compound; space group; experimental value; method; remark; net moment [μB per atom]
MnFe₂O₄; #63; MnFe2O4 (spinel, Fd-3m): saturation moment per atom = 0.714 μB; r2SCAN+U+rVV10; -; 0.00
ZrNi₂Cu; #63; -; r2SCAN; -; 0.00
Fe₂F₇; #74; -; r2SCAN+U; -; 0.11
D023 MgAg₃; -; -; r2SCAN; -; 0.00
(Se₂S₆)(I₂); #8; -; r2SCAN+rVV10; -; 0.00
Na₃VO₄; #218; -; r2SCAN; -; 0.00
KGdSe₂; #166; -; r2SCAN; -; 0.00
Mn₂Ga₅; #127; saturation moment per atom = 0.3871 μB (magnetisation measurement); r2SCAN; the magnetic order is undecided; 0.73